First-principles data

| crystal | symmetry | system | method | remark | result | experiment |
|---|---|---|---|---|---|---|
| Ge7Sn9 | P3m1 | - | PBEsol | - | isotropic shear modulus μ (Hill approximation) 27.73 GPa; E$_{Hill}$ 70.34 GPa; C$_{11}$ 89.49 GPa; C$_{12}$ 35.22 GPa; C$_{13}$ 24.10 GPa; C$_{33}$ 109.6 GPa | - |
| Sn4Ge3Si3 | Imm2 | - | HSE06 | doubtful: it includes the strain energy of another functional's geometry | formation energy per atom 0.11 eV atom⁻¹ | - |
| GeZr3C3Sn | Amm2 | on the lattice of GeTa3C3Sn | r²SCAN | - | electronic DOS in a window of about ±0.2 eV centered on the Fermi energy 0.280 states/eV per atom | - |
| TiWSi$_2$C$_4$ | P3m1 | - | MACE-MPA-0 (machine-learned potential) | without LO-TO splitting | highest-frequency Γ mode without LO–TO splitting 715 1/cm | - |
| AsP$_7$ | P1 | - | HSE06+D3(BJ) | - | computed band-gap energy 0.37 eV | - |
| diyttrium carbide | Cmcm | - | AM05 | - | computed band-gap energy 0.00 eV | Y2C (R-3m): band gap 0 eV (metallic, no gap) |
| Li2MgCd | Fm-3m | - | HSE12s | - | volume per atom 18.9 A^3/atom | - |
| SnIrFeMn | Pmmm | - | WC | - | electronic DOS in a window of about ±0.2 eV centered on the Fermi energy 0.926 states/eV per atom; mean carrier speed at the Fermi energy 2.276 10⁵ m/s; near-E$_F$ spin polarization -28.56 %; largest atomic spin magnetic moment 3.090 μB | - |
| In$_4$AsBi$_3$ | P$\bar{4}$3m | - | r²SCAN | - | volume per atom 35.8 A^3/atom | - |
| InCuY | C2/m | - | MACE-MPA-0 (machine-learned potential) | - | isotropic shear modulus μ (Hill approximation) 28.01 GPa; E$_{Hill}$ 73.55 GPa; ν$_{VRH}$ 0.313; polycrystalline longitudinal sound velocity 3.892 km s⁻¹; isotropic aggregate V$_S$ 2.031 km s⁻¹; Debye characteristic temperature from elastic data 242.2 K | - |
| ordered Mg$_{0.5}$Cd$_{0.5}$S$_{0.5}$Se$_{0.5}$ | P3m1 | 8 GPa | mTASK | - | computed smallest direct gap 3.651 eV | - |
| W2Te3Se | Cm | - | rVV10 | doubtful | direction-averaged hole mass m$_h$ (harmonic mean) 1.239 m_0 | - |
| Ti$_2$BP | P6$_3$/mmc | - | PBEsol | - | lowest zone-center optical phonon frequency (negative if imaginary) 159.5 1/cm; phonon resistivity ρ$_{ph}$ perpendicular to c at room temperature 15.91 uOhm cm; ρ$_{ph}$(300 K) along c 16.36 uOhm cm; electron-phonon coupling parameter 0.207; electronic mean free path ℓ at room temperature 11.84 nm | - |
| Pd4AgGaP | P4/mmm | - | PBEsol | - | C$_{33}$ 258.1 GPa; C$_{44}$ 49.63 GPa; ν$_{VRH}$ 0.357; polycrystalline longitudinal sound velocity 4.949 km s⁻¹; isotropic aggregate V$_S$ 2.336 km s⁻¹; Debye characteristic temperature from elastic data 318.5 K | - |
| GeAsSe | Pnna | +3% biaxial strain in the (001) plane, other dimensions held | r²SCAN+D3(BJ) | - | average in-plane stress (tensile positive) 2.861 GPa | - |
| SnLiRbCl$_6$ | P312 | (0001) biaxial strain, ε = +1.6% | HSE06 | - | unit-cell parameter a 6.692 Å; c-axis length 7.240 Å; density 2.506 g/cc; average nearest-neighbor distance ⟨d$_{NN}$⟩ 2.569 Å; shortest center-to-vertex distance in the Sn coordination polyhedron 2.451 Å; maximum first-shell bond length around tin 2.451 Å | - |
| Ga$_2$CuLiSe$_2$S$_2$ | C2 | - | r²SCAN+D3(BJ)-ATM | - | volume per atom 20.3 A^3/atom | - |
| Al$_2$ZnMgSr | I$\bar{4}$m2 | - | PBEsol | - | formation energy per atom -0.15 eV atom⁻¹ | - |
| HfSb2 | P4/nmm | +6.75% shear strain between [110] and [001] | r²SCAN | without LO-TO splitting | highest-frequency Γ mode without LO–TO splitting 200 1/cm | - |
| PtSnS$_4$ | P$\bar{3}$m1 | - | optB88-vdW | - | computed smallest direct gap 1.463 eV | - |
| Al2Te5 | Cmc21 | +1% biaxial strain in the (001) plane | PET-OMAD-S+D3(BJ) (machine-learned potential) | - | volume per atom 29.1 A^3/atom | - |
| AuBO$_2$ | Cc | - | r²SCAN | doubtful: two programs disagree under PBEsol | volume per atom 14.4 A^3/atom | - |
| CSi$_3$ | R$\bar{3}$m | - | r²SCAN | - | volume per atom 14.7 A^3/atom | - |
| B2 PdLi | - | - | LDA | - | volume per atom 12.1 A^3/atom | volume 13.19 Å³/atom (diffraction) |
| CuPdZr | I4mm | - | r²SCAN+SOC | - | formation energy per atom -0.51 eV atom⁻¹ | - |
| TaW5 | Cmmm | -2.4% uniaxial strain along [001] | r²SCAN+D3(BJ) | - | electronic DOS in a window of about ±0.2 eV centered on the Fermi energy 0.333 states/eV per atom; total energy per atom referenced to zero strain 10.83 meV/atom; uniaxial tensile stress (negative in compression) -9.121 GPa | - |
| BaCdPt2O6 | Amm2 | - | r²SCAN | - | electron effective mass m* 1.03 m_0 | - |
| Pd$_3$Fe | P4/mmm | - | r²SCAN-L | - | volume per atom 14.6 A^3/atom | - |
| ZnCuLa$_2$Si$_2$ | Amm2 | - | BEEF-vdW | - | electronic DOS in a window of about ±0.4 eV centered on the Fermi energy 0.665 states/eV per atom | - |
| IrV$_2$Ti | P4$_2$/mmc | - | PBEsol | - | bulk modulus B 231 GPa | - |
| TiZr$_2$S$_3$Se$_3$ | R3 | - | rVV10 | - | computed band-gap energy 0.25 eV | - |
| Ti$_3$N | Cmmm | - | r²SCAN | - | volume per atom 13.7 A^3/atom | - |